| Formula | Symmetry | Case | Functional | Remark | Result | experiment |
|---|---|---|---|---|---|---|
| AuCu3-type Pb$_3$La | - | - | DFT-r2SCAN | - | volume 30.3 Å³/atom | volume 30.16 Å³/atom (diffraction) |
| orthorhombic GeAsP | Pbam | temperature: 300, mass of: P, mass: 74.9 | Boltzmann equation in r2SCAN+rVV10, with P's mass set to 74.9 | relaxed again to a volume 9% smaller than its try's | r2SCAN Boltzmann-transport lattice thermal conductivity κ$_{lat}$ at room temperature, averaged over x, y and z, with the mass of one element artificially changed 13.95 W/mK; maximum directional κ$_L$ at room temperature from the r2SCAN phonon Boltzmann transport equation with one element's mass modified 35.44 W/mK; minimum over directions of the lattice thermal conductivity κ$_l$ at room temperature from r2SCAN Boltzmann transport with mass substitution on one element 1.71 W/mK; κ$_{lat}$ anisotropy ratio (max/min) at room temperature from the r2SCAN phonon BTE with mass substitution on a single element 20.69; isotopically pure average lattice thermal conductivity at room temperature (r2SCAN, BTE, one element's mass changed) 14.56 W/mK; average phonon linewidth-to-frequency ratio at room temperature from the r2SCAN Boltzmann transport equation with the mass of one element modified 0.40 % | - |
| orthorhombic SnO | Pca2$_1$ | - | r2SCAN+rVV10 | - | D$_{calc}$ 5.88 g/cm³; cohesion energy 4.56 eV/atom | SnO (P4/nmm): cohesive energy 833 kJ/mol (heats of formation); SnO (tetragonal, P4/nmm): density 6.45 g/cm³ (298 K) |
| hexagonal WTeSe | P6$_3$mc | - | HSE06+D3 | - | magnetic moment 0.00 μ_B/atom | - |
| orthorhombic V$_7$IrO$_{16}$ | Cmmm | - | r2SCAN+U | - | D$_{calc}$ 5.59 g/cm³; signed distance to the hull of all other phases (positive above) 18 meV/atom; Fermi-level density of states 0.09 per eV per atom | - |
| monoclinic CaSrB$_{12}$O$_8$N$_8$ | Pc | - | DFT-HSE06 | - | magnetic moment 0.00 μ_B/atom | - |
| tetragonal BaAg$_2$O$_2$Br$_2$(001) surface | I4/mmm | - | r2SCAN+rVV10 | - | γ$_{surf}$ 0.27 J/m² | - |
| SrGe2O5 | Pbam | - | AMSET (on r2SCAN's bands) | - | electron mobility in the photodiode 215.5 cm2/V·s; μ$_h$ (photodiode) 7.0 cm2/V·s | - |
| monoclinic AuCu$_8$Ag$_3$O$_6$ | C2/m | - | r2SCAN+U | - | volume 14.5 Å³/atom | - |
| Zn3Sn4O7 | Cmc21 | (710) surface | DFT-r2SCAN | - | γ$_{surf}$ 0.44 J/m² | - |
| hexagonal SnKSb | P6$_3$mc | temperature: 600, carriers: electrons, doping: 19 | DFT-r2SCAN | - | μ$_e$ (AMSET, 600 K, second-best axis) 117 cm2/V·s; polar optical phonon (POP) fraction of intrinsic electron scattering at 600 K 84 %; electron POP scattering rate at 600 K (undoped crystal) 57.8 per ps; μ$_n$ from AMSET at 600 K and 10¹⁹ electrons/cm³ 78 cm2/V·s; AMSET n-type conductivity at 600 K for n = 10¹⁹ cm⁻³ 125 S/cm; AMSET power factor at 600 K and optimal electron doping along the most favourable axis 51.1 μW/(cm K²) | - |
| tetragonal ZnLaSi$_3$ | I4mm | - | DFT-PBEsol | - | compression modulus 88 GPa | - |